DFT results

At the r2SCAN+SOC level, niobium gallium carbide MAX phase shows a DOS near E_F (about ±0.2 eV) of 0.422 states/eV per atom.

At the r2SCAN level, SrO4 (strontium superoxide) in C2/c, #15 (+2.4% [100]/[010] shear strain) shows an average distance from each atom to its closest neighbor of 1.582 Å, a shortest Sr–neighbor distance in the first coordination shell of 2.562 Å and a first-shell Sr bond distance (max.) of 2.976 Å.

According to PET-MAD-S 1.6 (machine-learned potential), Ta4SnC2S in P-6m2 has a minimum optical phonon frequency ω_min at the Γ point (imaginary modes negative) of 54.62 cm⁻¹.

According to HLE16, Co4P4Se3S in R3, #146 (remark: doubtful) has a CBM effective mass of 3.73 m₀.

At the PBEsol level, Pb4Zn2Se5Te in P-3m1, #164 shows a ΔH_f of -0.43 eV per atom.

According to r2SCAN, SbGa3P4 in P3m1 has a density of 4.163 g cm⁻³, an average distance from each atom to its closest neighbor of 2.390 Å, an a of 3.854 Å, a cell length c of 14.10 Å and a mean bond length between the Sb site and its 4 nearest neighbours of 2.766 Å.

At the r2SCAN level, Zr2NiAu in Pmc21, #26 shows a density of 9.802 g cm⁻³, an average distance from each atom to its closest neighbor of 2.685 Å, an a of 4.240 Å, a b lattice parameter of 5.503 Å, a cell length c of 6.363 Å and a mean bond length between the Au site and its 9 nearest neighbours of 2.826 Å.

At the PBEsol level, SnSi3 in P-4m2 shows a volume of 23.2 Å³/atom.

At the r2SCAN level, Sr2LuNbO6 in C2/m, #12 shows a density of 6.454 g cm⁻³, an average distance from each atom to its closest neighbor of 2.117 Å, an a of 10.01 Å, a b lattice parameter of 5.811 Å, a cell length c of 5.843 Å and a β (conventional cell) of 125.3 deg.

At the r2SCAN level, B-tantalum(V) oxide (uniaxially strained by -3% along [100]) shows a volume of 11.9 Å³/atom. Measurements on unstrained Ta2O5 (Pmmm) find a volume of 12.73 Å³/atom (diffraction).

At the PBEsol level, Ni10Au2In3Bi in Pmmm shows a DOS near E_F (about ±0.4 eV) of 0.832 states/eV per atom.

According to r2SCAN, alpha-Si3N4 in P31c (+5.4% shear strain between [0001] and [11-20]) has a CBM effective mass of 0.65 m₀. Measurements on Si3N4 (amorphous) find an electron mass of 0.5 m_e (film, approximate value).

At the MACE-MPA-0 (machine-learned potential) level, MnRhCu6 in Fmmm, #69 shows a volume of 12.7 Å³/atom.

According to PBEsol, Sc3Sn2N4 in R-3m, #166 (remark: without LO-TO splitting) has a highest optical phonon frequency at Γ of 687 cm⁻¹.

At the HISS level, La2Pd4Al3Si in P-4m2, #115 (at the lattice parameters of La2Pd4Ga3Si) (remark: doubtful) shows a DOS near E_F (about ±0.2 eV) of 0.435 states/eV per atom.

At the AM05 level, Li3N in P6/mmm (-1% biaxial strain in the (0001) plane) (remark: without LO-TO splitting) shows a highest optical phonon frequency at Γ of 668 cm⁻¹.

At the Stillinger-Weber (force field) level, Hg3Zn3S2Se4 in P3m1, #156 shows a bulk modulus B of 65 GPa.

According to HSE06+D3, CSe in P213, #198 (remark: doubtful: two programs disagree under rev-vdW-DF2) has a computed bandgap energy of 3.97 eV.

According to evGW@r2SCAN, Cs2SnF6 (cesium hexafluorostannate) in Fm-3m, #225 has a computed lowest direct band-gap energy E_dir of 11.43 eV.

According to LDA, UCuSb in P63/mmc has a magnetic moment of 0.70 μ_B/atom.

According to PBEsol, Ca2V2N3 in C2/m, #12 has a computed bandgap energy of 0.00 eV.

At the PBEsol level, Sr4Au3Sb in I4/mmm, #139 shows a bulk modulus B of 44 GPa.

At the PET-OMat-S (machine-learned potential) level, Si5Se7 in C2/m, #12 (remark: doubtful: it relaxed to a cell whose proportions differ from the given one's by over 8%) shows an isotropic shear modulus μ (Hill approximation) of 17.15 GPa, an aggregate Young's modulus Y (VRH) of 40.48 GPa, a polycrystalline Poisson's ratio ν (Hill average) of 0.180, a longitudinal wave speed c_L in a polycrystal of 3.281 km/s, an isotropic aggregate V_S of 2.050 km/s and an elastic Debye temperature θ_D of 234.7 K.

At the r2SCAN+D3(BJ) level, As2S3 (diarsenic trisulfide) in Pnma, #62 (at the lattice parameters of Sb2S3) shows a computed lowest direct band-gap energy E_dir of 0.840 eV. In experiments on unstrained As2S3 (phase not stated), the smallest direct gap is 2.9 eV (single crystal, 10 K, strong direct-transition edge, optical absorption).

According to PBEsol, MnGaGe in P4/nmm, #129 has a DOS near E_F (about ±0.2 eV) of 0.638 states/eV per atom, a spin polarization near the Fermi level of -54.42 %, a maximum local spin moment of 1.762 μ_B, a magnetocrystalline anisotropy energy (MAE, easy axis positive) of 0.085 meV/atom, a MAE per unit volume (positive for easy-axis anisotropy) of 0.948 MJ/m³ and a M_orb for the most magnetic atomic species of 0.021 μ_B. As measured, it has an ordered moment of 1.66 μB (Cu2Sb type, for Mn, M(I) site).

At the HSE06 level, HfGeN2O in I4mm, #107 shows a computed bandgap energy of 1.17 eV.

According to mBJ, CdMnSe2 in Cm, #8 (+1.6% equibiaxial strain in (001), other strain components zero) has a computed bandgap energy of 2.03 eV.

At the rVV10 level, C4H5NO4Se in P-1, #2 (uniaxially strained by +0.8% along [010]) shows a first-shell O bond distance (max.) of 1.635 Å.

At the AM05 level, Au2AgSn4 in R-3m, #166 (under an applied pressure of 3 GPa) shows a DOS near E_F (about ±0.2 eV) of 0.395 states/eV per atom.

According to LDA, KNbO3 in P4mm has a volume of 12.4 Å³/atom. In the lab, KNbO3 (P4mm) shows a volume of 12.98 Å³/atom (diffraction).

At the r2SCAN level, TaGeNi12Ga2 in I4/mmm, #139 (ε_biax = -1.5% in the (001) plane) shows a volume of 11.2 Å³/atom.

At the HSE06+D3 level, PS3F in Pc, #7 shows a computed lowest direct band-gap energy E_dir of 3.466 eV and a harmonic mean of the directional hole effective masses of 1.372 m₀.